Calculated properties

Q: What does r2SCAN give for CsReN2S in Pbcm?
A: The modulus of elasticity in shear is 7 GPa and the elastic modulus is 19 GPa.

Task: estimate the vdW-DF-cx result for monoclinic Ta₃Te₂Se₄ in No. 12.
Answer: total magnetic moment per atom 0.00 μ_B/atom

Q: What does PBE give for cubic U₄Ga₇Al₆ in No. 229?
A: The energy advantage of parallel spin alignment over the best alternative arrangement is -113 meV per magnetic atom.

Task: estimate the r2SCAN+rVV10, for its lowest face result for monoclinic C₂Cl₆ (hexachloroethane) in No. 12.
Answer: γ_s 0.09 J/m2 and surface ionization energy 7.61 eV

Q: What does r2SCAN+U+rVV10 give for monoclinic LiMnRuBr₆ in No. 5?
A: The V/N is 26.0 A^3/atom.

Task: estimate the PBE result for PbThF6 in P-6m2.
Answer: total magnetic moment per atom 0.00 μ_B/atom

Q: What does r2SCAN give for monoclinic RbTiTaO₅ in No. 11?
A: The V/N is 15.6 A^3/atom.

Q: What does r2SCAN give for Li7N2F in Cm?
A: The calculated lowest direct bandgap is 1.65 eV.

Task: estimate the PBE result for tetragonal Mg₂VNi₃Sb₃ in No. 119.
Answer: V/N 18.1 A^3/atom

Q: What does r2SCAN give for ZrPt in Cmcm?
A: The mass density is 12.42 g/cc, the energy above the lowest-energy combination of other phases is -136 meV atom⁻¹, the cohesive energy E_c is 6.89 eV atom⁻¹ and the DOS(E_F) is 0.38 per eV per atom.

Task: estimate the r2SCAN result for orthorhombic SrEuNb₂O₆ in No. 44.
Answer: modulus of elasticity in shear 67 GPa and elastic modulus 179 GPa

Task: estimate the r2SCAN result for Ni5Ga3 in Pbam (no spin).
Answer: modulus of elasticity in shear 66 GPa and elastic modulus 178 GPa

Task: estimate the HSE06 result for triclinic Sm₃(BO₃)S₃ in No. 2 (remark: 4f levels left out).
Answer: calculated bandgap 2.35 eV

Task: estimate the r2SCAN+rVV10 result for (As4S4)2(SCl2) in P1.
Answer: V/N 26.6 A^3/atom

Q: What does PBE give for B2 TiPd in Pm-3m?
A: The formation energy per atom is -0.47 eV atom⁻¹.

Task: estimate the HSE06 result for monoclinic NaH₄BO₄ (sodium tetrahydroxyborate) in No. 9.
Answer: calculated lowest direct bandgap 6.91 eV

Task: estimate the r2SCAN result for LiCaAs in Pnma.
Answer: total magnetic moment per atom 0.00 μ_B/atom

Task: estimate the r2SCAN result for half-Heusler MnPdTe.
Answer: largest atomic magnetic moment 4.36 μB, magnetic polarization J 0.00 T, absolute spin polarisation at the Fermi level 0.0 % and energy advantage of parallel spin alignment over the best alternative arrangement -15 meV per magnetic atom

Q: What does r2SCAN give for hexagonal LaMg₂ in No. 191?
A: The calculated bandgap is 0.00 eV.
Experiment gives LaMg2 (C15, Fd-3m) a band gap of 0 eV (a metal, no gap).

Task: estimate the r2SCAN+U result for KNa2CrO4 in I-42m.
Answer: formation energy per atom -1.98 eV atom⁻¹

Task: estimate the r2SCAN+U result for monoclinic CoPdCl₄ in No. 10.
Answer: largest atomic magnetic moment 2.68 μB, magnetic polarization J 0.00 T and energy advantage of parallel spin alignment over the best alternative arrangement -2 meV per magnetic atom

Q: What does PBE give for tetragonal Na₂Ge in No. 129?
A: The mass density is 2.51 g/cc, the energy above the lowest-energy combination of other phases is 241 meV atom⁻¹, the cohesive energy E_c is 1.83 eV atom⁻¹ and the DOS(E_F) is 0.74 per eV per atom.

Q: What does r2SCAN+U give for tetragonal MnCrO₄ (manganese chromate) in No. 82?
A: The V/N is 22.3 A^3/atom.
Experiment gives MnCrO4 (Cmcm) a volume of 12.84 Å³/atom (298 K, diffraction).

Task: estimate the HSE06 result for hexagonal Cs₂KCd₃P₃ in No. 193.
Answer: calculated lowest direct bandgap 0.96 eV

Q: What does G0W0@r2SCAN, before the exciton give for orthorhombic KH₂SCl in No. 51?
A: The calculated QP gap E_g (G₀W₀, no e–h interaction) is 7.53 eV.

Task: estimate the r2SCAN result for orthorhombic GeV₅O₁₂ in No. 65.
Answer: mass density 4.95 g/cc, energy above the lowest-energy combination of other phases 21 meV atom⁻¹, cohesive energy E_c 5.89 eV atom⁻¹ and DOS(E_F) 0.38 per eV per atom

Task: estimate the PBE0 result for triclinic Be₃H₄F₂ in No. 1.
Answer: calculated bandgap 7.68 eV

Task: estimate the r2SCAN result for BaSrCr2O4 in P4/mmm.
Answer: mass density 5.64 g/cc and cohesive energy E_c 5.24 eV atom⁻¹

Task: estimate the r2SCAN result for monoclinic Cu₂InVS₄ in No. 3.
Answer: formation energy per atom -0.67 eV atom⁻¹

Q: What does r2SCAN give for monoclinic PrMn₂Sb₃O₁₂ in No. 3?
A: The formation energy per atom is -1.99 eV atom⁻¹.

Q: What does r2SCAN give for ZrNb3 in Cmme?
A: The formation energy per atom is 0.05 eV atom⁻¹.

Task: estimate the r2SCAN result for tetragonal Ba₂YTi₃O₈ in No. 123 (remark: the magnetic order is undecided).
Answer: total magnetic moment per atom 0.01 μ_B/atom